{"formula": "Co4B3", "sg": "C2/c", "case": "neutral Co vacancy (site 1 of 2), 42-atom cell", "xc": "r²SCAN", "mean density of states in a window of roughly ±0.4 eV centred on EF [states/eV per atom]": 0.604, "spin polarization ratio near the Fermi energy [%]": -39.22, "M_tot per cell [μ_B]": 21.08, "highest spin magnetic moment among all atomic sites [μ_B]": 1.251}
{"formula": "InAl3Sb4(010)", "sg": "Cm", "case": "8.9 Å thick film", "xc": "HSE", "mean distance to the closest neighbouring atom [Å]": 2.677, "geometric slab thickness excluding atomic radii [Å]": 7.464, "minimum nearest-neighbour distance [Å]": 2.640}
{"formula": "PtCu6Zn", "sg": "P4/mmm", "case": "neutral antisite zinc on the copper sublattice (site 1 of 2), 32-atom host supercell, chemical potentials taken from the elemental phases", "xc": "r²SCAN", "formation enthalpy [eV]": -0.3}
{"formula": "Ba2TlNbO6", "sg": "I4/m", "case": "substitutional magnesium impurity at the thallium site, on 1 of 4 sublattice sites", "xc": "GGA-PBEsol", "remark": "doubtful: the moment doesn't fit the electron count, so bands are partly filled on this k-mesh", "M_tot per cell [μ_B]": 0.795, "highest spin magnetic moment among all atomic sites [μ_B]": 0.065}
{"formula": "Ba3Mg3In2Ga", "sg": "P-62m", "xc": "GGA-PBEsol", "lattice parameter a [Å]": 8.005, "c-axis lattice parameter [Å]": 5.046, "D_calc [g/cc]": 4.651, "mean distance to the closest neighbouring atom [Å]": 3.211, "average distance from Ga to its 9 nearest neighbors [Å]": 3.201}
{"formula": "NbNi3(0001)", "sg": "R-3m", "case": "19.2 Å thick film", "xc": "HSE", "remark": "doubtful: it includes the strain energy of another functional's geometry", "surface formation energy [J m-2]": 2.3}
{"formula": "ScIn2GaO6", "sg": "R3", "xc": "SevenNet-0 (machine-learned potential)", "VRH shear modulus G [GPa]": 58.98, "VRH-averaged elastic modulus E [GPa]": 157.9, "elastic constant C11 [GPa]": 267.4, "elastic constant C12 [GPa]": 147.2, "elastic constant C13 [GPa]": 111.3, "elastic constant C33 [GPa]": 212.6}
{"formula": "lapieite (CuNiSbS3)", "xc": "DFT-LDA", "theoretical energy gap [eV]": 0.3}
{"formula": "PbSn5Te6(010)", "sg": "C2/m", "case": "20.1 Å thick film", "xc": "HSEsol", "EA [eV]": 4.3}
{"formula": "SrAs3", "sg": "C2/m", "measured": "a = 9.61 Å (quoted crystal data, on the paper's own axes)", "xc": "r²SCAN", "lattice parameter a [Å]": 9.653, "b-axis lattice constant [Å]": 7.720, "c-axis lattice parameter [Å]": 5.937, "conventional-cell β [deg]": 112.8}
{"formula": "La2Sb(101)", "sg": "P4/nmm", "case": "8.2 Å thick film", "xc": "rev-vdW-DF2", "mean density of states in a window of roughly ±0.2 eV centred on EF [states/eV per atom]": 1.451}
{"formula": "SrGeF6(001)", "sg": "Fm-3m", "case": "12.6 Å thick film", "xc": "N12", "EA [eV]": 2.8}
{"formula": "CoAuCu4Sn6", "sg": "C2/m", "xc": "r²SCAN", "minimum nearest-neighbour distance [Å]": 2.483}
{"formula": "Sc6NiGa5(010)", "sg": "Cmmm", "case": "13.9 Å thick film", "xc": "BEEF-vdW", "mean density of states in a window of roughly ±0.2 eV centred on EF [states/eV per atom]": 0.687}
{"formula": "Sr2Au4AgSn3", "sg": "P-4m2", "case": "neutral antisite strontium on the tin sublattice (5-fold site), 30-atom simulation cell", "xc": "r²SCAN", "mean outward relaxation of the nearest neighbours around the defect [Å]": 0.340, "largest host-atom relaxation distance [Å]": 0.533}
{"formula": "MgCu2In", "case": "(110) surface slab, approximately 11 Å thick, with Zn on the outermost Cu sites", "xc": "GGA-PBEsol", "remark": "doubtful", "mean density of states in a window of roughly ±0.2 eV centred on EF [states/eV per atom]": 0.315}
{"formula": "Rh5Cu2", "sg": "Immm", "xc": "BLYP", "mean density of states in a window of roughly ±0.4 eV centred on EF [states/eV per atom]": 1.294}
{"formula": "TaCoNi", "sg": "I4mm", "xc": "DFT-LDA", "remark": "doubtful: it includes the strain energy of another functional's geometry", "formation energy from the elements [eV/atom]": -0.3}
{"formula": "ZrCr2Al4(101)", "sg": "I4/mmm", "case": "11.8 Å thick film", "xc": "HSE", "work function [eV]": 4.5}
{"formula": "Hf2WGa2", "sg": "P4/mbm", "xc": "SevenNet-l3i5 (machine-learned potential)", "B0 [GPa]": 164}
{"formula": "YbRu2Ge2(100)", "sg": "I4/mmm", "case": "6.3 Å thick film", "xc": "HSE", "work function [eV]": 4.3}
{"formula": "Y8RuCu2", "sg": "C2/m", "xc": "HSE", "theoretical energy gap [eV]": 0.0}
{"formula": "ZrRh3Zn2", "sg": "P-3m1", "case": "substitutional hafnium impurity at the zirconium site, on 1 of 6 sublattice sites", "xc": "r²SCAN", "lattice parameter a [Å]": 4.367, "c-axis lattice parameter [Å]": 10.65, "mean distance between the dopant and its 14 nearest neighbours [Å]": 2.858, "volume change per atom [%]": -0.169}
{"formula": "HgSnS", "sg": "P3m1", "case": "(11-20) surface, 3.9 Å film", "xc": "PET-OMAD-S (machine-learned potential)", "surface formation energy [J m-2]": 0.3}
{"formula": "Ca5Au2Sn", "sg": "Fmmm", "xc": "r²SCAN", "lattice parameter a [Å]": 11.23, "b-axis lattice constant [Å]": 11.24, "c-axis lattice parameter [Å]": 14.77}
{"formula": "MgLa2Zn4In3", "sg": "C222", "case": "substitutional cadmium impurity at the indium site (4-fold site), on 1 of 9 sublattice sites", "xc": "optB88-vdW", "mean density of states in a window of roughly ±0.4 eV centred on EF [states/eV per atom]": 0.448}
{"formula": "W5Mo", "sg": "P4/mmm", "case": "substitutional vanadium impurity at the tungsten site (site 3 of 3), on 1 of 20 sublattice sites", "xc": "r²SCAN", "mean density of states in a window of roughly ±0.4 eV centred on EF [states/eV per atom]": 0.441}
{"formula": "Ba10Bi4O3", "sg": "I4/mmm", "case": "substitutional silicon impurity at the bismuth site (9-fold site), on 1 of 8 sublattice sites", "xc": "GGA-PBEsol", "substitution energy [eV]": 1.5}
{"formula": "Nb2CoSi2(010)", "sg": "C2/m", "case": "7.3 Å thick film", "xc": "HSE12s", "theoretical energy gap [eV]": 0.0}
{"formula": "La2Ir4CoAs3", "sg": "P-4m2", "case": "neutral iridium-site vacancy (site 2 of 3), 30-atom simulation cell", "xc": "GGA-PBEsol", "mean density of states in a window of roughly ±0.4 eV centred on EF [states/eV per atom]": 0.652, "spin polarization ratio near the Fermi energy [%]": -18.72, "M_tot per cell [μ_B]": 5.252, "highest spin magnetic moment among all atomic sites [μ_B]": 1.542}
{"formula": "Mg2GaAlIn2O8", "sg": "Cm", "xc": "LAK", "remark": "doubtful: it includes the strain energy of another functional's geometry", "formation energy from the elements [eV/atom]": -2.5}
{"formula": "LaNbSi3", "sg": "P6_3/mmc", "case": "substitutional strontium impurity at the lanthanum site, on 1 of 6 sublattice sites", "xc": "HSE", "mean density of states in a window of roughly ±0.4 eV centred on EF [states/eV per atom]": 0.330}